compound & space group & system & functional & remark & result & expt. \\
\hline
Si4C3Ge & Amm2 & +0.8% uniaxial strain along [010] & r2SCAN meta-GGA & - & longest Ge–X distance (X = first-shell neighbor) 2.225 Å; mean transverse normal strain -0.183 % & - \\
CdPb$_{5}$Te$_{6}$ & C2/m & +3% uniaxial strain along [010] & GFN1-xTB (tight binding) & - & energy difference ΔE with respect to the unstrained lattice 3.917 meV/atom; uniaxial stress (+ tensile, − compressive) 1.464 GPa & - \\
K2SnBr6 & P21/c & -0.5% biaxial strain in the (001) plane & vdW-DF-C09 & doubtful & harmonic mean of the directional hole effective masses 3.944 mₑ & - \\
Rb2O6BrCl & Cm & - & DFT (PBEsol) & - & calculated lowest direct bandgap 3.898 eV & - \\
Pb$_{3}$S$_{2}$Se & P$\bar{3}$m1 & -0.8% biaxial strain in the (0001) plane & DFT-LDA & - & length of lattice vector a 4.150 Å; lattice constant c 10.34 Å; volumetric mass density 8.235 g/cm³; average nearest-neighbor distance 2.938 Å; shortest center-to-vertex distance in the S coordination polyhedron 2.925 Å; longest S–X distance (X = first-shell neighbor) 2.926 Å & - \\
NbTiHfN$_{3}$ & P3m1 & -1.6% biaxial strain in the (0001) plane & optB88-vdW & - & V/N 10.5 Å^3/atom & - \\
Sn$_{2}$TlIr$_{2}$ & P$\bar{3}$m1 & - & DFT (PBEsol) & without LO-TO splitting & maximum zone-center phonon frequency (no LO-TO splitting) 184 cm^-1 & - \\
AlBN$_{2}$ & P3m1 & - & GLLB-SC & doubtful & conduction-band effective mass 1.16 mₑ & - \\
boron antimonide (BSb) & P$\bar{6}$m2 & - & rev-vdW-DF2 & - & C$_{44}$ 5.15 GPa & - \\
V$_{2}$Ti$_{2}$Ta$_{3}$C$_{7}$ & R$\bar{3}$m & -1.5% biaxial strain in the (11-20) plane & DFT (PBEsol) & - & lattice constant c 51.29 Å; volumetric mass density 9.946 g/cm³; average nearest-neighbor distance 2.112 Å; shortest center-to-vertex distance in the C coordination polyhedron 2.066 Å; longest C–X distance (X = first-shell neighbor) 2.189 Å; ε$_{zz}$ (z normal to the (11$\bar{2}$0) plane) 0.908 % & - \\
L21 SnCuRh$_{2}$ & - & - & DFT (PBE) & - & lowest zone-center optical phonon frequency (negative if imaginary) 158.3 cm^-1 & - \\
In8WSSe6 & P3m1 & at 0.5 GPa & r2SCAN+rVV10 & - & V/N 27.6 Å^3/atom & - \\
PdRuMn$_{6}$N$_{2}$ & P4/mmm & +0.75% biaxial strain in the (001) plane & DFT (PBE) & doubtful & N(E) within ~0.2 eV of E$_{F}$ 0.746 states/eV per atom; electron spin polarization in an energy window around E$_{F}$ 14.89 %; maximum atom-resolved spin moment 2.883 Bohr magnetons; energy difference ΔE with respect to the unstrained lattice 1.297 meV/atom; average in-plane stress (tensile positive) 2.258 GPa & - \\
Ga4Al2P5As & Cm & - & RPBE & - & harmonic mean of the directional hole effective masses 0.272 mₑ & - \\
anatase (titanium dioxide) & - & +1.2% uniaxial strain along [001] & PET-MAD-S 1.6 (machine-learned potential) & - & V/N 11.4 Å^3/atom & unstrained TiO2 (I41/amd): volume 11.36 Å³/atom (diffraction) \\
GeSiN$_{2}$O & Cm & - & PBE0 & - & calculated lowest direct bandgap 5.818 eV & - \\
AgPtMg$_{2}$ & P4/mmm & - & DFT (PBEsol) & - & V/N 16.5 Å^3/atom & - \\
zirconium monosilicide (ZrSi) & Cmmm & - & r2SCAN meta-GGA & - & N(E) within ~0.2 eV of E$_{F}$ 0.413 states/eV per atom & - \\
D022 titanium trialuminide & - & - & PET-MAD-S 1.6 (machine-learned potential) & - & V/N 15.6 Å^3/atom & - \\
La5Fe2Co17 & R-3m & - & DFT (PBE) & - & maximum atom-resolved spin moment 2.590 Bohr magnetons & - \\
strontium stannate (SrSnO$_{3}$) & Cmcm & - & DFT (PBEsol) & - & calculated VBM–CBM gap 2.36 eV & SrSnO3 (orthorhombic perovskite, Pnma): band gap 4.27 eV (indirect) \\
ordered GeZnSe$_{0.5}$Te$_{1.5}$ & P4/mmm & - & DFT-LDA & - & V/N 22.8 Å^3/atom & - \\
hexagonal perovskite rubidium nickel chloride & - & - & PET-OMat-S (machine-learned potential) & - & V/N 25.7 Å^3/atom & volume 24.74 Å³/atom (diffraction) \\
Mg2LaCo9 & R-3m & - & PET-OMat-S (machine-learned potential) & without LO-TO splitting & maximum zone-center phonon frequency (no LO-TO splitting) 291 cm^-1 & - \\
ordered Sn$_{0.4}$Ge$_{0.6}$Se$_{0.4}$Te$_{0.6}$ & Cm & +1.5% biaxial strain in the (001) plane & PET-OMAD-S (machine-learned potential) & - & V/N 27.2 Å^3/atom & - \\
ordered Cs$_{0.5}$K$_{0.5}$Cl & R$\bar{3}$m & +1% biaxial strain in the (0001) plane, other dimensions held & DFT (PBE) & - & energy difference ΔE with respect to the unstrained lattice 0.315 meV/atom; average in-plane stress (tensile positive) 0.294 GPa & - \\
copper pyrovanadate (Cu$_{2}$V$_{2}$O$_{7}$) & C2/m & +1.12% shear strain between [100] and [010] & DFT (PBE) & - & maximum atom-resolved spin moment 0.494 Bohr magnetons; energy difference ΔE with respect to the unstrained lattice 0.044 meV/atom; τ$_{shear}$ 0.084 GPa & unstrained Cu2V2O7 (Fdd2): ordered moment 0.93 μB (for Cu, neutron diffraction) \\
NbTiCSi & R3m & at 6 GPa & r2SCAN meta-GGA & - & length of lattice vector a 3.043 Å; lattice constant c 19.73 Å; volumetric mass density 5.694 g/cm³; average nearest-neighbor distance 2.264 Å; avg. NN distance at the Nb site (3 neighbors) 2.177 Å & - \\
TaSi$_{3}$C$_{4}$ & P3m1 & -1.5% uniaxial strain along [11-20] & r2SCAN meta-GGA & - & length of lattice vector a 3.133 Å; lattice constant c 21.19 Å; volumetric mass density 5.827 g/cm³; average nearest-neighbor distance 1.919 Å; shortest center-to-vertex distance in the Si coordination polyhedron 1.883 Å; longest Si–X distance (X = first-shell neighbor) 1.915 Å & - \\
MgHgSeTe & P3m1 & - & r2SCAN meta-GGA & - & lowest zone-center optical phonon frequency (negative if imaginary) 32.56 cm^-1 & - \\
ordered PbHf$_{0.5}$Ti$_{0.5}$O$_{3}$ & P4mm & - & DFT (PBEsol) & - & volumetric mass density 9.279 g/cm³; average nearest-neighbor distance 2.070 Å; length of lattice vector a 3.998 Å; lattice constant c 8.251 Å; avg. NN distance at the Hf site (5 neighbors) 2.021 Å & - \\
HfTa3C4 & Pm-3m & +3% biaxial strain in the (111) plane, other dimensions held & RPBE & - & N(E) within ~0.2 eV of E$_{F}$ 0.308 states/eV per atom; energy difference ΔE with respect to the unstrained lattice 42.53 meV/atom; average in-plane stress (tensile positive) 18.32 GPa & - \\